MgHgS2 in R3m, at 2 GPa by r²SCAN (remark: without LO-TO splitting) => highest-frequency Γ mode without LO–TO splitting 351 1/cm
alpha-Sn by PBEsol+D3(BJ) (remark: without LO-TO splitting) => highest-frequency Γ mode without LO–TO splitting 192 1/cm [measured: Sn (diamond cubic (alpha-Sn), Fd-3m): highest zone-centre phonon = 198 cm⁻¹ (film, 300 K, Raman spectroscopy)]
Ca2ZnAl6 in C2/m by DFT-LDA => volume per atom 19.1 Å^3/atom
ordered ZnS0.5Te0.5 in No. 115 by r²SCAN => density 5.057 g/cc, average distance from each atom to its closest neighbor 2.445 angstrom, lattice constant a 4.081 angstrom, c-axis length 5.727 angstrom, average Zn-site bond length (2 nearest neighbors) 2.394 angstrom
ZrCl4 in No. 121, at 8 GPa by rVV10 => theoretical band gap E_g 3.40 eV
Lu3MgO in No. 47 by SevenNet-l3i5 (machine-learned potential) (remark: doubtful: it relaxed to a cell whose proportions differ from the given one's by over 8%) => volume per atom 20.5 Å^3/atom
Ni3Mo in No. 194 by r²SCAN => bulk resistivity at room temperature 32.5 uOhm cm
LaTlS2 in R-3m by GGA-PBEsol => low-frequency dielectric constant 22.4
ordered Ta0.5Nb0.5As2 in No. 8 by MACE-MPA-0 (machine-learned potential) => lowest q = 0 optical phonon frequency ν_opt (minus sign if imaginary) 118.4 1/cm
SrCsF3 in No. 167 by r²SCAN (remark: without LO-TO splitting) => highest-frequency Γ mode without LO–TO splitting 428 1/cm
Si2CGe in No. 122 by GGA-PBEsol => volume per atom 14.8 Å^3/atom
Cu2SbPS8 in No. 5 by r2SCAN+D3(BJ) (remark: without LO-TO splitting) => highest-frequency Γ mode without LO–TO splitting 608 1/cm
Ti3Te4 in No. 166 by DFT-LDA => magnetic moment 0.31 μ_B/atom
Al3BN2Sb2 in No. 156 by GGA-PBEsol => E_form -0.33 eV atom⁻¹
AgZrMg4 in No. 123 by AM05+SOC => N(E) within ~0.2 eV of E_F 0.530 states/eV per atom
ordered Na2Se0.5S0.5 in No. 123 by GGA-PBEsol => highest Γ-point phonon frequency of the simulation cell 241.5 1/cm, alloy formation enthalpy from the Fm-3m parent compounds Na2S and Na2Se 4.130 meV/atom
wurtzite ZnO in P63mc, +1.6% biaxial strain in the (11-20) plane by PET-OMAD-S (machine-learned potential) => volume per atom 12.0 Å^3/atom [measured: unstrained ZnO (P63mc): volume = 11.80 Å³/atom (diffraction)]
Al2GaN3 in No. 71 by HSE => theoretical band gap E_g 4.12 eV [measured: Al2GaN3 (alloy, P63mc): band gap = 4.87 eV (film, optical transmittance and reflectance)]
In2AlGa2N5 in No. 160 by GGA-PBEsol => stiffness matrix element C13 89.20 GPa, stiffness matrix element C33 347.5 GPa, stiffness matrix element C44 59.97 GPa, Poisson's ratio from the Hill-averaged bulk and shear moduli 0.300, empirical Vickers hardness estimate 11.33 GPa, v_L (polycrystal) 6.590 km s⁻¹
CdCa4 in No. 2 by vdW-DF3-opt1 => N(E) within ~0.4 eV of E_F 1.028 states/eV per atom
ordered Sn0.5Ge1.5C in No. 156, at 5 GPa by HSE => N(E) within ~0.2 eV of E_F 0.124 states/eV per atom
PtK2Se2 in No. 71 by HSE => theoretical band gap E_g 1.99 eV
In2Mg6Sr in No. 123 by GGA-PBEsol => volume per atom 25.4 Å^3/atom
ordered Sc0.5In0.5N in No. 8 by HISS (remark: doubtful) => harmonic mean of the directional hole effective masses 0.753 m_0